Calculated properties

CsBi$_2$F$_7$, (100) slab, with a thickness of about 7 Å, orientation given in the ordered crystal's own axes | DFT-r2SCAN | calculated band gap 4.3 eV
zircon (ZrSiO$_4$) | DFT-HSE06 | calculated band gap 6.5 eV [observed: band gap = 7.1 eV (estimate from synchrotron-excited luminescence spectra)]
Mo4Se7S (R3m), sheet, 2 layers | DFT (LDA) | calculated band gap 1.3 eV
YTiGe (I4/mmm, No. 139), (100) surface plane, 4.0 Å thick | HSE12 (remark: doubtful) | calculated band gap 0.4 eV
La$_5$Ag$_4$ (C2/m, No. 12), (010) surface plane, 8.0 Å thick | HSE03 | calculated band gap 0.0 eV
SrMgAuAg (R3m, No. 160), (11-20) surface plane, 14.0 Å thick | v2-sregTM | calculated band gap 0.0 eV
Ti$_4$SiC$_2$Sb (P-6m2, No. 187), (11-20) surface plane, 6.2 Å thick | DFT-r2SCAN | calculated band gap 0.0 eV
CaLa$_4$Au$_5$ (P4/mmm, No. 123), (101) surface plane, 10.8 Å thick | r2SCAN+SOC | calculated band gap 0.0 eV
InAl4N2P3 (R3m), (11-20) surface, 3.6 Å film | DFT-r2SCAN | calculated band gap 2.2 eV
Au2AgIn2 (Pmmn), (100) surface, 9.2 Å film | WC | calculated band gap 0.0 eV
SrTaNO$_2$ (Pmc2$_1$, No. 26) | DFT-PBEsol | calculated band gap 1.0 eV [observed: SrTaNO2 (I4/mcm): band gap = 2.1 eV]
Sb2Te5 (C2/m), sheet, 2 layers | optB86b-vdW | calculated band gap 0.6 eV
NiAu$_2$In (I4/mmm, No. 139) | HISS | calculated band gap 0.0 eV
Pt$_5$Cu$_6$Zn (Immm, No. 71) | r2SCAN+D3(BJ)+SOC | calculated band gap 0.0 eV
TiF (R-3m, No. 166), 2D form, 1 monolayer | HISS | calculated band gap 0.0 eV
WMo$_6$ (I4/mmm, No. 139), (001) surface plane, 11.0 Å thick | DFT-HSE06 | calculated band gap 0.0 eV
BeZnS$_2$, (010) slab, film thickness ca. 12 Å, Miller–Bravais indices {10-10} in the hexagonal parent, Te substitution at the outermost S positions | HSEsol | calculated band gap 2.1 eV
NaNi$_2$In$_2$ (P-1, No. 2) | DFT-PBEsol | calculated band gap 0.0 eV
CsNa$_2$H$_2$F (Immm, No. 71), (010) surface plane, 4.6 Å thick | r2SCAN+rVV10 | calculated band gap 4.0 eV
Sc$_2$InN$_3$ (Pmmn, No. 59), (010) surface plane, 4.5 Å thick | HSEsol | calculated band gap 2.3 eV
Zr2TiSi2 (P4/mbm), (100) surface, 3.4 Å film | DFT-HSE06 | calculated band gap 0.0 eV
Mg$_2$GaAl$_2$ (P2/m, No. 10), (100) surface plane, 13.0 Å thick | DFT-HSE06 | calculated band gap 0.0 eV
W2RuPt (I4/mmm), (100) surface, 5.8 Å film | DFT-HSE06 | calculated band gap 0.0 eV
KBr3 (P-1) | DFT-HSE06 | calculated band gap 2.2 eV